Calculated properties

AuTiS2 (P-6m2), (0001) surface by PBE → surface energy per unit area 0.8 J/m^2
cubic BaTiO3 (Pm-3m), compare: structure by RPBE → GGA-RPBE atomic volume 13.34 Å³/atom, formation energy computed using the RPBE functional -2.887 eV per atom [experimental value: volume = 13.14 Å³/atom (298 K, diffraction); BaTiO3 (P4mm): formation enthalpy = -394.8 kcal/mol]
NaSbClF5 (P1) by r2SCAN+rVV10 → heat of formation -2.5 eV per atom
hexagonal K2SiF6 by r2SCAN → density 2.95 g/cm^3, energy relative to the most stable decomposition products -73 meV per atom, cohesive energy (E_coh) 4.71 eV per atom [experimental value: K2SiF6 (cubic, Fm-3m): density = 2.66 g/cm³]
dimethylbis(methylamido)germanium(IV) at a process temperature of 330 °C by B3LYP-D3(BJ) → transition state energy ETS on the oxide surface -0.03 eV, oxide-surface reaction energy -0.59 eV
PuNi5 (P6/mmm) by r2SCAN → heat of formation -0.2 eV per atom
Nb Σ3(111) with C by PBE → segregation energy E_seg -0.412 eV per solute, solute embrittlement potency (EP) -0.892 eV per solute, segregation energy E_seg of the most weakly bound solute atom -0.412 eV, GB expansion 0.236 Å
Mn⁴⁺-activated Cs2SiF6 under a pressure of 7 GPa by embedded-cluster CASCI(3,5) on r2SCAN orbitals → ²E level 1.793 eV, Stokes shift of the ⁴T_2 state 0.359 eV, emission photon energy 1.793 eV